Computed values

## Ba2GdInTe5 in Cmc21
PBE+D3 results
lattice constant a: 4.540 Å
lattice constant b: 20.042 Å
lattice constant c: 14.008 Å
experimental value: a = 4.501 Å (153 K, X-ray diffraction, on the paper's own axes)

## CrGe2LiO6 pyroxene
r2SCAN+rVV10 results
lattice constant a: 9.514 Å
lattice constant b: 8.687 Å
lattice constant c: 5.309 Å
cell angle β: 103.04 degrees
experimental value: a = 9.792, b = 8.715, c = 5.335 Å (monoclinic pyroxene, low-temperature, 2 K, neutron powder diffraction, on the paper's own axes)

## P2Se5 in #14
revPBE results
remark: it relaxed far from the starting structure
lattice constant a: 8.439 Å
lattice constant b: 28.866 Å
lattice constant c: 7.966 Å
cell angle β: 115.85 degrees

## cubic perovskite CaF3Rb
r²SCAN results
lattice constant a: 4.447 Å
experimental value: a = 4.452 Å (cubic perovskite, X-ray powder diffraction)

## α-Fe2O3 in R-3c
GGA-PBE results
lattice constant a: 5.007 Å
lattice constant c: 13.869 Å
experimental value: a = 5.034, c = 13.744 Å (powder XRD)

## rutile F2Mn
HSE results
lattice constant a: 4.901 Å
lattice constant c: 3.310 Å
experimental value: a = 4.873, c = 3.31 Å (tetragonal, distorted rutile)

## hcp Co
PBE0 results
lattice constant a: 2.670 Å
lattice constant c: 4.110 Å
experimental value: a = 2.51, c = 4.09 Å (hcp, 298 K)

## demicheleite-(I) (BiIS) in #62
GGA-PBE results
remark: it relaxed far from the starting structure
lattice constant a: 8.853 Å
lattice constant b: 4.196 Å
lattice constant c: 11.349 Å
experimental value: a = 8.516, b = 4.176, c = 10.264 Å (powder, 300 K, synchrotron XRD, on the paper's own axes)

## B9BaLiO15 in #167
vdW-DF2 results
lattice constant a: 11.204 Å
lattice constant c: 17.184 Å
experimental value: a = 10.982, c = 17.067 Å (diffraction)

## Magnéli phase O7Ti4
SCAN results
lattice constant a: 5.607 Å
lattice constant b: 6.875 Å
lattice constant c: 7.147 Å
cell angle α: 63.61 degrees
cell angle β: 70.74 degrees
cell angle γ: 75.09 degrees
experimental value: a = 5.593 Å (X-ray diffraction, on the paper's own axes)

## CrO3Sm in #62
r²SCAN results
lattice constant a: 5.526 Å
lattice constant b: 7.638 Å
lattice constant c: 5.343 Å
experimental value: a = 3.812 Å (perovskite, cubic or pseudocubic perovskite cell, on the paper's own axes)

## pyrite-type OsSe2
BLYP results
lattice constant a: 6.136 Å
experimental value: a = 5.93 Å (C2 (pyrite type))

## ilmenite NiO3Ti
BLYP results
lattice constant a: 5.107 Å
lattice constant c: 14.040 Å
experimental value: a = 5.05, c = 13.85 Å (E2_2)

## As2BaMn2 in #139
GGA-PBE results
lattice constant a: 4.099 Å
lattice constant c: 13.324 Å
experimental value: a = 4.154, c = 13.415 Å (tetragonal ThCr2Si2-type, 10 K, neutron powder diffraction)

## Zr2InC MAX phase in P63/mmc
HSE06+D3 results
lattice constant a: 3.305 Å
lattice constant c: 14.793 Å
experimental value: a = 3.349 Å (powder, X-ray diffraction)

## A15 AlMo3
MS2 results
lattice constant a: 4.934 Å
experimental value: a = 4.95 Å (A15)

## erlichmanite (OsS2)
RPBE results
lattice constant a: 5.691 Å
experimental value: a = 5.61 Å (pyrite)

## rock-salt BrNa in #225
r²SCAN results
lattice constant a: 5.931 Å
experimental value: a = 5.96 Å (rock-salt (B1), 298 K)

## EuGe3Ir in #107
revPBE results
lattice constant a: 4.484 Å
lattice constant c: 10.195 Å
experimental value: a = 4.43, c = 10.041 Å (tetragonal BaNiSn3-type, powder XRD)

## T1-Mo5Si3
rev-vdW-DF2 results
lattice constant a: 9.661 Å
lattice constant c: 4.901 Å
experimental value: a = 9.62 Å (tI32)

## Gd2O3 in Ia-3
revPBE results
lattice constant a: 10.923 Å
experimental value: a = 10.812 Å (C-rare earth (bixbyite), not the stable form)

## HoRh in #221
OFR2 results
lattice constant a: 3.365 Å
experimental value: a = 3.388 Å

## F3In in #167
rVV10 results
lattice constant a: 5.215 Å
lattice constant c: 14.876 Å
experimental value: a = 5.41, c = 14.377 Å (diffraction)

## S11Ta2Tl4 in #2
revTPSS results
lattice constant a: 7.957 Å
lattice constant b: 9.028 Å
lattice constant c: 13.152 Å
cell angle α: 72.97 degrees
cell angle β: 89.00 degrees
cell angle γ: 84.97 degrees

## Ca4Al6WO16 in I-43m
B3LYP results
lattice constant a: 9.420 Å
experimental value: a = 9.29 Å (diffraction)

## Heusler Rh2CuSn in Fm-3m
BEEF-vdW results
lattice constant a: 6.251 Å
experimental value: a = 6.146 Å (Heusler)

## BaTiSi3O9 in P-6c2
HSEsol results
lattice constant a: 6.595 Å
lattice constant c: 9.741 Å
experimental value: a = 6.64, c = 9.76 Å (benitoite)

## inverse spinel NiFe2O4 in Imma
r²SCAN results
lattice constant a: 5.889 Å
lattice constant b: 5.888 Å
lattice constant c: 8.268 Å

## chalcopyrite CuGaTe2
AM05 results
lattice constant a: 6.003 Å
lattice constant c: 11.987 Å
experimental value: a = 5.99, c = 11.91 Å (experimental value quoted from Hahn et al.)

## rock-salt NbC in Fm-3m
HSE results
lattice constant a: 4.453 Å
experimental value: a = 4.469 Å (NaCl type, 293 K)

## BiPS4 in #73
B3LYP results
lattice constant a: 11.538 Å
lattice constant b: 10.997 Å
lattice constant c: 21.093 Å
experimental value: a = 10.601, b = 11.112, c = 19.661 Å (diffraction, on the paper's own axes)

## FeSi-type MnSi
revTPSS results
lattice constant a: 4.475 Å
experimental value: a = 4.56 Å (B20, 298 K)